Simulation summary

Q: What does Stillinger-Weber (force field) give for wurtzite ZnSe (+0.75% equibiaxial strain in (0001))?
A: The strain energy is 0.887 meV atom⁻¹ and the average in-plane stress (σxx + σyy)/2 (tensile > 0) is 0.845 GPa.

Q: What does DFT (PBEsol) give for LiHgC12 in No. 191?
A: The formation energy from the elements is -0.01 eV per atom.

Task: estimate the DFT-LDA result for TaNbMo2P4 in No. 38 (+3% equibiaxial strain in (001)).
Answer: density of states within about 0.2 eV of the Fermi energy 0.512 states/eV per atom

Task: estimate the DFT (PBE) result for Sn6PbSi3 in No. 8 (-4.5% uniaxial strain parallel to [100]).
Answer: density of states within about 0.2 eV of the Fermi energy 0.051 states/eV per atom

Q: What does DFT (PBEsol) give for ScAlO3 in No. 155?
A: The mass density is 3.987 g/cm3, the avg. NN distance rNN is 1.952 Å, the cell parameter a is 5.056 Å, the cell length c is 13.54 Å and the ⟨dNN⟩ (Al site, 6-fold coordination) is 1.949 Å.
In the lab, ScAlO3 (perovskite, Pnma) shows a density of 4.28 g/cm³.

Task: estimate the HSE06@PBE result for HgCd3S3Se in No. 156 (keeping the HgZn3S3Se lattice).
Answer: calculated minimum direct band gap 1.696 eV

Task: estimate the DFT-LDA result for Co4AgCu3 in No. 139.
Answer: density of states within about 0.2 eV of the Fermi energy 1.061 states/eV per atom, spin polarization ratio near the Fermi energy -73.39 % and largest local spin magnetic moment μ_spin 1.748 μB

Task: estimate the PET-OMAD-S+D3(BJ) (machine-learned potential) result for CaMg2Sb2 in No. 164 (-0.75% equibiaxial strain in (0001)).
Answer: strain energy 0.960 meV atom⁻¹ and average in-plane stress (σxx + σyy)/2 (tensile > 0) -0.784 GPa

Task: estimate the PET-OMat-S (machine-learned potential) result for 4H-SiC (-0.8% uniaxial strain parallel to [0001]).
Answer: volume 10.4 A^3/atom
Experiment gives unstrained SiC (R3m) a volume of 10.33 Å³/atom (diffraction).

Task: estimate the r2SCAN meta-GGA result for ScAl3C3 in No. 194 (+1.5% equibiaxial strain in (0001)).
Answer: volume 11.9 A^3/atom
As measured, unstrained ScAl3C3 (P63/mmc) has a volume of 11.68 Å³/atom (diffraction).

Q: What does PET-OMat-S (machine-learned potential) give for ZrTiS4 in R-3m?
A: The volume is 18.0 A^3/atom.

Q: What does PET-OMat-S (machine-learned potential) give for W6Mo in No. 69 (+2% equibiaxial strain in (010))?
A: The strain energy is 18.80 meV atom⁻¹ and the average in-plane stress (σxx + σyy)/2 (tensile > 0) is 9.008 GPa.